Simulation summary

HfVSi2O7 [C2], at 3 GPa by r2SCAN (remark: without LO-TO splitting) => maximum zone-center phonon frequency (no LO-TO splitting) 1208 cm^-1
hexagonal SrLiAs [P-6m2] by HISS+SOC (remark: without LO-TO splitting) => maximum zone-center phonon frequency (no LO-TO splitting) 406 cm^-1
orthorhombic HZO [Pmn2<sub>1</sub>], -3% [100] uniaxial strain by PBEsol (remark: without LO-TO splitting) => maximum zone-center phonon frequency (no LO-TO splitting) 693 cm^-1
tetragonal xenon difluoride [I4/mmm], at 2 GPa by LDA (remark: without LO-TO splitting) => maximum zone-center phonon frequency (no LO-TO splitting) 500 cm^-1
trigonal GaB<sub>2</sub>NP<sub>2</sub> [P3m1] by PET-OMAD-S (machine-learned potential) (remark: without LO-TO splitting) => maximum zone-center phonon frequency (no LO-TO splitting) 892 cm^-1
triclinic Zn<sub>2</sub>SnSiBiAs<sub>3</sub> [P1] by r2SCAN (remark: without LO-TO splitting) => maximum zone-center phonon frequency (no LO-TO splitting) 363 cm^-1
TlSe-type InGaTe<sub>2</sub>, -2% biaxial strain parallel to (110) by PET-MAD-S 1.6 (machine-learned potential) (remark: without LO-TO splitting) => maximum zone-center phonon frequency (no LO-TO splitting) 233 cm^-1
InGa5N5As [P3m1] by PET-OMat-S+D3(BJ) (machine-learned potential) (remark: without LO-TO splitting) => maximum zone-center phonon frequency (no LO-TO splitting) 675 cm^-1
cubic WPtCuZn [F-43m] by PBEsol (remark: without LO-TO splitting) => maximum zone-center phonon frequency (no LO-TO splitting) 181 cm^-1
orthorhombic BaCaAg<sub>4</sub>Si<sub>4</sub> [Cmmm] by r2SCAN (remark: without LO-TO splitting) => maximum zone-center phonon frequency (no LO-TO splitting) 411 cm^-1
tetragonal YSbO<sub>4</sub> [I4<sub>1</sub>/a] by HISS (remark: without LO-TO splitting) => maximum zone-center phonon frequency (no LO-TO splitting) 792 cm^-1
rhombohedral Sb<sub>2</sub>Se<sub>2</sub>Te [R3m], +2.4% strain along the [1-100] axis, no transverse cell relaxation by rVV10 (remark: without LO-TO splitting) => maximum zone-center phonon frequency (no LO-TO splitting) 173 cm^-1
scheelite-type barium tungstate [I4<sub>1</sub>/a], -3% biaxial strain parallel to (001) by r2SCAN (remark: without LO-TO splitting) => maximum zone-center phonon frequency (no LO-TO splitting) 950 cm^-1; vs experimental value: unstrained BaWO4 (scheelite, I41/a): highest zone-centre phonon = 926 cm⁻¹ (single crystal, 300 K, Raman scattering)
tetragonal LuOsSi<sub>3</sub> [I4mm] by r2SCAN (remark: without LO-TO splitting) => maximum zone-center phonon frequency (no LO-TO splitting) 440 cm^-1
monoclinic Y<sub>2</sub>InCu<sub>3</sub>O<sub>6</sub> [C2/m] by PBEsol (remark: without LO-TO splitting) => maximum zone-center phonon frequency (no LO-TO splitting) 665 cm^-1
monoclinic InGa<sub>5</sub>Se<sub>5</sub>S [Cm], at 2 GPa by r2SCAN+D3(BJ) (remark: without LO-TO splitting) => maximum zone-center phonon frequency (no LO-TO splitting) 341 cm^-1